Task: estimate the DFT-PBEsol result for cubic strontium nickel molybdenum sulfide Sr2NiMoS6 (Fm-3m, no. 225).
Answer: volume 19.9 Å³/atom

Task: estimate the DFT (LDA) result for hexagonal ordered W0.5Mo0.5STe (P-6m2, no. 187) (at 4 GPa).
Answer: volume 19.3 Å³/atom

Task: estimate the SevenNet-0 (machine-learned potential) result for CsKF2 (R-3m).
Answer: volume 24.0 Å³/atom

Task: estimate the PET-OMAD-S (machine-learned potential) result for Si4C3Ge (P-4m2).
Answer: volume 12.4 Å³/atom

Q: What does vdW-DF-C09 give for hexagonal AlBN2 (P-6m2, no. 187) (remark: doubtful: it relaxed to a cell whose proportions differ from the given one's by over 8%)?
A: The volume is 10.7 Å³/atom.

Q: What does DFT-PBE give for cubic intermetallic Ru2FeV (Fm-3m, no. 225)?
A: The volume is 13.4 Å³/atom.

As measured, SiO2 (P3221) at ambient pressure has a volume of 12.55 Å³/atom (diffraction).
Q: What does Vashishta (force field) give for β-cristobalite SiO2 (I-42d, no. 122) (at 2.5 GPa)?
A: The volume is 13.3 Å³/atom.

Task: estimate the PET-OMat-S (machine-learned potential) result for BAlNSb (R3m) (at 4 GPa).
Answer: volume 13.4 Å³/atom

As measured, AlAs (F-43m) has a volume of 22.67 Å³/atom (diffraction).
Q: What does TPSS give for B3 AlAs?
A: The volume is 23.2 Å³/atom.

Q: What does PET-OMat-S (machine-learned potential) give for cubic zirconium niobium fluoride ZrNbF6 (Fm-3m, no. 225) (+1.5% biaxial strain in the (001) plane)?
A: The volume is 19.8 Å³/atom.

Task: estimate the DFT-PBEsol result for cubic ordered AlSb0.5As0.5 (F-43m, no. 216).
Answer: volume 26.0 Å³/atom

Q: What does EAM (force field) give for tetragonal intermetallic Zr2PtCu (P4/mmm, no. 123)?
A: The volume is 18.0 Å³/atom.

Q: What does GFN1-xTB (tight binding) give for B2NP (P-6m2) (at 1.5 GPa) (remark: doubtful: it relaxed to a cell whose proportions differ from the given one's by over 8%)?
A: The volume is 11.3 Å³/atom.

Experimentally, ZnO (P63mc) has a volume of 11.80 Å³/atom (diffraction).
Q: What does DFT-PBEsol give for ZnO (P42/mnm)?
A: The volume is 12.4 Å³/atom.

Task: estimate the DFT-PBE result for trigonal cadmium zinc oxide CdZn5O6 (P3m1, no. 156) (-1% biaxial strain in the (0001) plane).
Answer: volume 13.0 Å³/atom

Task: estimate the DFT-PBE result for trigonal gallium aluminum phosphide Ga2AlP3 (P3m1, no. 156) (+1% biaxial strain in the (0001) plane).
Answer: volume 21.3 Å³/atom